* spinel CdRh2O4: PBEsol enthalpy of formation -0.9 eV/atom
* Ga5PAs2Sb2(11-20) slab (R3m), 6.2 Å thick: HSE03 calculated smallest direct gap 0.744 eV
* LiBeAs (P4/nmm): PBE0@PBE calculated smallest direct gap 2.616 eV
* CaHfIrZn (F-43m): PET-MAD-S 1.6 (machine-learned potential) enthalpy of formation -0.4 eV/atom
* FePTe3 (R-3): HSE06 calculated band gap 0.0 eV
* Ti2NBr(11-20) slab (P-6m2), 6.2 Å thick: PBE near-Fermi-level density of states (DOS, window half-width ≈ 0.2 eV) 0.932 states/eV per atom
* cubic LuH2, neutral Va(H), 24-atom supercell, Lu-rich conditions: PET-OMat-S (machine-learned potential) E_f 0.2 eV
* B6P5N (Cm): LDA calculated maximum gap around the Fermi energy 1.189 eV, calculated E_gap (HOMO-LUMO) 1.189 eV
* CoAl(10-10) slab (P6_3/mmc), 4.6 Å thick: PBE (remark: doubtful: the cells may differ in a second way, such as a distortion that only some of them made, so their differences needn't come from the stated change) electron work function 4.5 eV
* NbSe2 (P6_3/mmc), nanosheet, 3L: PBE near-Fermi-level density of states (DOS, window half-width ≈ 0.2 eV) 0.639 states/eV per atom
* rocksalt HfC: PET-OMAD-S (machine-learned potential) bulk elastic modulus 227 GPa; vs measured: bulk modulus = 242 GPa (room-temperature experiment of Brown et al. 1966)
* Ge (P43212), (001) surface, 7.2 Å film, hydrogen-capped: HSE06 calculated band gap 2.0 eV
* Cs3RbH4 (Pm-3m): PW91 hole effective mass (harmonic mean over directions) 0.646 m₀
* hexagonal PdTe, Ag(Pd), substitution level 1/16: PBEsol energy of substitution 0.8 eV
* Nb2CP (P63/mmc): rSCAN near-Fermi-level density of states (DOS, window half-width ≈ 0.4 eV) 0.328 states/eV per atom
* CaCd2As2(11-20) slab (P-3m1), 8.9 Å thick: PBE E_vac − E_VBM 4.3 eV
* Ag (Fm-3m): PBE lattice constant a 4.147 Å, calculated density 10.04 g/cm³, mean nearest-neighbor separation 2.933 Å, average distance from Ag to its 12 nearest neighbors 2.933 Å; vs measured: a = 4.09 Å (fcc, 300 K, derived from recommended density), density = 10.53 g/cm³ (fcc)
* ordered Mg0.5Zn0.5O (I2_12_12_1), Ga(Zn), -1% (100) epitaxial strain, dopant fraction 1/8: PBEsol calculated maximum gap around the Fermi energy 1.805 eV, calculated E_gap (HOMO-LUMO) 0.000 eV; vs measured: Mg0.5Zn0.5O (alloy): band gap = 4.5 eV (film)
* NaAlSi (P4/nmm), Ge(Si), substitution level 1/8: optB86b-vdW (remark: doubtful: it includes the strain energy of another functional's geometry) energy of substitution -0.3 eV
* ScBiSb2Te6, neutral Va(Te) (site 2 of 6) in a sheet, supercell of 20 atoms: PBEsol (remark: doubtful) E_vac − E_VBM 4.9 eV
* Ge5Si3C4 (Pm), neutral Si-on-C antisite (site 3 of 4), 24-atom cell, from the pure elements: PBE E_f 0.8 eV
* TiSi (Cmmm): LDA (remark: doubtful: it includes the strain energy of another functional's geometry) enthalpy of formation -0.6 eV/atom; vs measured: TiSi (Pnma): formation enthalpy = -39.2 kcal/mol (298 K)
* CdZnO2 (P3m1): HSE03 calculated band gap 1.3 eV
* CaCl2 (R-3m), Br(Cl), substitution level 1/32: SevenNet-l3i5+D3(BJ) (machine-learned potential) energy of substitution 0.4 eV
* Nb2WMo2 (R-3m): PBEsol enthalpy of formation -0.1 eV/atom
* ScAlO3 (R3c): PBE static k value 16
* PbCl2, Te substituting for Cl in a sheet, 12.5% Te: PBEsol (remark: doubtful) electron work function 6.4 eV
* Pd4Se (P-421c), (001) surface, 5.6 Å film: r²SCAN (remark: doubtful: it includes the strain energy of another functional's geometry) surface energy γ 1.0 J/m^2
* SnGe2Si7C2 (Cm): r²SCAN (remark: doubtful: the cell and its end members may not have kept one structure) enthalpy of mixing ΔH_mix from the Cm end members Ge3Si7C2 and Sn3Si7C2 10.45 meV/atom
* CsYHgSe3 (Cmcm): PBEsol me* 0.21 m₀
* Cs2SiSe4 (P-1): PBEsol+D3(BJ) calculated maximum gap around the Fermi energy 1.895 eV, calculated E_gap (HOMO-LUMO) 1.895 eV
* Ge2SSe (Pmc21), sheet, 4 layers: rev-vdW-DF2 hole effective mass (harmonic mean over directions) 0.411 m₀